1. ordered GaP0.5As0.5 (space group Pmn2_1): PET-OMAD-S (machine-learned potential) cell volume per atom 21.3 Å^3/atom
2. ZnNi2O4 (space group Imma), under uniaxial strain of -1.5% in the [100] direction: PBEsol cell volume per atom 9.7 Å^3/atom
3. Hf4CN3 (space group Cmmm): PBEsol cell volume per atom 11.6 Å^3/atom
4. ordered Cd0.5Hg0.5Te (space group P4/mmm): PBE cell volume per atom 28.9 Å^3/atom
5. InGa2Al5N8 (space group P-42m): PET-MAD-S 1.6 (machine-learned potential) cell volume per atom 11.2 Å^3/atom
6. PdAg5Sn2 (space group Pmm2), +3% biaxial strain in the (100) plane: PBE cell volume per atom 19.4 Å^3/atom
7. YSc5N6 (space group Pmmm), (001) in-plane biaxial strain of -3%: MACE-MPA-0 (machine-learned potential) cell volume per atom 11.5 Å^3/atom
8. ordered Cd0.75Zn0.25S (space group P-43m): Stillinger-Weber (force field) cell volume per atom 23.5 Å^3/atom
9. Li2PbGeS4 (space group I-4): SevenNet-0+D3(BJ) (machine-learned potential) cell volume per atom 22.9 Å^3/atom
10. ordered Hf0.25Zr0.75O2 (space group Pmm2), (001) in-plane biaxial strain of -2%: MACE-MPA-0+D3(BJ) (machine-learned potential) cell volume per atom 11.1 Å^3/atom
11. CuInW2O8 (space group P2): PBE+U cell volume per atom 12.3 Å^3/atom; vs experimental value: CuInW2O8 (C2/c): volume = 11.68 Å³/atom (diffraction)
12. ordered Mg0.5Zn0.5O (space group Cm), (010) in-plane biaxial strain of +0.5%: SevenNet-0 (machine-learned potential) cell volume per atom 12.4 Å^3/atom
13. Ga2Al2N2AsP (space group P2), +1.5% biaxial strain in the (001) plane: PBE cell volume per atom 16.3 Å^3/atom
14. Ge2SnTiO6 (space group P4mm): WC cell volume per atom 12.9 Å^3/atom
15. ordered Si0.5Ge0.5 (space group P6_3mc), (11-20) in-plane biaxial strain of -1.5%: SCAN cell volume per atom 20.8 Å^3/atom
16. FeNi (space group R-3m): SevenNet-l3i5 (machine-learned potential) cell volume per atom 11.3 Å^3/atom; vs experimental value: FeNi (P4/mmm): volume = 11.49 Å³/atom (diffraction)